Experimentally, NiSi2 (Fm-3m) has a volume of 13.17 Å³/atom (diffraction). GGA-PBE gives NiSi2 in No. 225 a volume of 13.5 Å³/atom.

r²SCAN gives ZrHfSi2S8 in No. 119 an electron effective mass of 0.37 m_e.